Calculated properties

## Mg5Te4Se (space group P3m1, no. 156), holes
r2SCAN + spin-orbit coupling results
Seebeck coefficient at 900 K and a carrier concentration of 1e+18 cm⁻³: 610 μV/K
Seebeck coefficient at 900 K and a carrier concentration of 1e+19 cm⁻³: 415 μV/K
Seebeck coefficient at 900 K and a carrier concentration of 1e+20 cm⁻³: 245 μV/K
Seebeck coefficient at 900 K and a carrier concentration of 1e+21 cm⁻³: 122 μV/K

## Ag2CdSnSe3S (space group Cm, no. 8), Se vacancy, 2a site at (0.63, 0, 0.23)
HSE06 results
remark: further charges may be stable
trap level Et − Ev (2+/0): 0.15 eV
trap depth Ec − Et (2+/0): 0.67 eV

## KCu3S2 (space group C2/m, no. 12), structure from r2SCAN relaxation
G0W0 from r2SCAN, plus r2SCAN's shift by spin-orbit coupling results
calculated bandgap: 1.5 eV
experimental value: band gap 1.46 eV (powder, UV-vis absorption)

## Sr3Pd2Ga9 (space group Immm, no. 71)
r2SCAN results
Poisson's ratio: 0.19
hydrostatic bulk modulus: 46.9 GPa
universal elastic anisotropy (AU): 0.76

## cubic Laves phase GdRu2
r2SCAN results
bulk/shear modulus ratio: 9.23
vt: 1.24 km s⁻¹
Debye sound velocity vD: 1.41 km s⁻¹
Debye temperature (ΘD): 160 K

## EuIrAl4Si2 (space group P4/mmm)
r2SCAN results
iridium electric field gradient (Vzz): -0.33 ×10²¹ V/m²
asymmetry parameter of the electric field gradient at Ir: 0.00

## fluoborite (Mg3(BO3)F3), F-on-O antisite, in the growth limit that most favours this defect
r2SCAN with HSE06 band edges results
defect formation energy with EF halfway between the VBM and CBM: 0.81 eV

## film of Cu2GeTe3(010) on Pb2ZrTiO6(100) [perovskite (110)]
r2SCAN+rVV10 with HSE06 band edges results
remark: this method failed a lab check: a barrier's change between two metals on one substrate
Schottky barrier Φn: 1.52 eV
Schottky barrier Φp: 1.59 eV

## PdAuBr4 (space group P-1), 197Au Mössbauer spectrum
r2SCAN+rVV10 results
quadrupolar splitting for Au: 1.87 mm/s
gold electric field gradient (Vzz): 17.4 ×10²¹ V/m²
asymmetry parameter of the electric field gradient at Au: 0.29

## RbIrHCl6 (space group Pm, no. 6)
r2SCAN+rVV10 results
bandgap calculated with spin–orbit coupling (SOC): 0.47 eV

## cubic barium zirconium oxide, Zr self-interstitial
r2SCAN with HSE06 band edges results
trap depth Ec − Et (-/2-): 0.22 eV

## LaMgPtAu (space group R3m, no. 160)
r2SCAN results
magnitude of the Au quadrupole coupling constant: 242 MHz
highest NQR transition frequency for Au: 121 MHz

## Hf3IrC (space group Cmcm, no. 63), 193Ir Mössbauer spectrum
r2SCAN results
quadrupolar splitting for Ir: 5.37 mm/s
iridium electric field gradient (Vzz): 32.5 ×10²¹ V/m²
asymmetry parameter of the electric field gradient at Ir: 0.66

## Nb2P4O15 (space group P2_1, no. 4), Ta-for-Nb substitution, 2a site, fractional coordinates 0.2, 0, 0.4, growth limit where the defect forms most readily
r2SCAN with HSE06 band edges results
remark: further charges may be stable
formation energy in the 0 charge state with the Fermi level at the valence band maximum: 0.22 eV

## C34H26O4 (space group P-1, no. 2)
r2SCAN+rVV10 shifted to the HSE06 gap results
589 nm absorption coefficient due to k-conserving transitions: 27 per μm

## K2HgF5 (space group C2/c, no. 15)
r2SCAN results
mercury electric field gradient (Vzz): -14.0 ×10²¹ V/m²
asymmetry parameter of the electric field gradient at Hg: 0.74

## Bi2MoO6 (space group Pca2_1, no. 29), holes
HSE06 + spin-orbit coupling results
maximum power factor per unit relaxation time (PF/τ) at 900 K: 16 ×10¹⁰ W/(m K² s)

## WO3 (space group Pbcn), Cl on O's site, site 8d at 0.22 0.49 0.01, in the growth that favours it most
r2SCAN with HSE06 band edges results
remark: further charges may be stable
formation energy in the 0 charge state with the Fermi level at the valence band maximum: 1.02 eV

## MnH2Cl2 (space group C2/m, no. 12)
r2SCAN + spin-orbit coupling results
Mn orbital magnetic moment (spin quantization axis along b): 0.004 μ_B
μ_orb of Mn (spins ∥ a): 0.004 μ_B

## antiperovskite Mn3ZnN (space group Pm-3m)
r2SCAN + spin-orbit coupling results
Mn orbital moment for magnetization along [1 −1 −1]: 0.010 μ_B
Zn orbital moment for magnetization along [1 −1 −1]: -0.003 μ_B
N orbital moment for magnetization along [1 −1 −1]: -0.003 μ_B
Mn orbital moment for magnetization along [110]: 0.008 μ_B
Zn orbital moment for magnetization along [110]: -0.001 μ_B
N orbital moment for magnetization along [110]: -0.003 μ_B

## Zr5TiNi6 (space group C2/m, no. 12)
r2SCAN results
worst-axis ρ0λ: 25.2 ×10⁻¹⁶ Ω m²

## Ce2H4S (space group R-3m)
HSE06 results
calculated bandgap: 2.7 eV

## diamond-cubic germanium (space group Fd-3m, no. 227), substitutional S
HSE06 results
trap level Et − Ev (2+/+): 0.19 eV
trap depth Ec − Et (2+/+): 0.58 eV
trap level Et − Ev (+/0): 0.52 eV
trap depth Ec − Et (+/0): 0.24 eV
experimental value: Ge (Fd-3m): defect level below the conduction band 590 meV (for S, substitutional double donor, singly ionised state D+ (+/++)), defect level below the conduction band 0.3 eV (for S, donor (+/0), substitutional)

## scandium orthovanadate (ScVO4) (space group Cmcm, no. 63), Si-for-vanadium substitution, in the growth limit that most favours this defect
r2SCAN with HSE06 band edges results
remark: further charges may be stable
formation energy in the 0 charge state with the Fermi level at the valence band maximum: 2.33 eV
formation energy in the -1 charge state with the Fermi level at the valence band maximum: 3.71 eV

## Pt2Ag5 (space group C2/m)
r2SCAN results
platinum electric field gradient (Vzz): 4.95 ×10²¹ V/m²
asymmetry parameter of the electric field gradient at Pt: 0.23

## film of Pb2ZrTiO6(100) [perovskite (110)] on Sc2Te3(001)
r2SCAN+rVV10 with HSE06 band edges results
VBM of Pb2ZrTiO6 relative to Sc2Te3: -2.75 eV
CBM of Pb2ZrTiO6 relative to Sc2Te3: 0.10 eV

## OsTc2O8 (space group P-3m1, no. 164), 189Os Mössbauer spectrum
r2SCAN+rVV10 results
nuclear quadrupole coupling constant of osmium: -2.51 mm/s
osmium electric field gradient (Vzz): -3.52 ×10²¹ V/m²
asymmetry parameter of the electric field gradient at Os: 0.00

## Sc3MgRu2 (space group P4/mmm, no. 123), neutral Sc vacancy, 2g position, fractional coordinates 0, 0, 0.29, Sc-rich chemical potential
r2SCAN results
remark: ends as Mg on Sc's site beside a vacancy of Mg
change in total magnetic moment: 0.0 μ_B

## LiTl2AuTe2 (space group Ibam, no. 72)
r2SCAN+rVV10 results
gold electric field gradient (Vzz): -2.87 ×10²¹ V/m²
asymmetry parameter of the electric field gradient at Au: 0.41
magnitude of the Au quadrupole coupling constant: 38.0 MHz
highest NQR transition frequency for Au: 19.5 MHz

## amorphous Nb0.7Tm0.3O2.2 gate dielectric on Si
r2SCAN results
remark: a learned potential made the glass; this method failed its lab check
insulator density: 5.330 g cm⁻³
insulator ε∞: 4.117

## Ta3Rh2Pt3 (space group Immm, no. 71)
r2SCAN results
asymmetry parameter of the electric field gradient at Rh: 0.43

## K3Ce3PuS8 (space group R-3m, no. 166)
r2SCAN+rVV10 results
mean net atomic charge of K from Bader analysis: 0.82 e
mean net atomic charge of Ce from Bader analysis: 1.93 e
mean net atomic charge of Pu from Bader analysis: 1.89 e
mean net atomic charge of S from Bader analysis: -1.27 e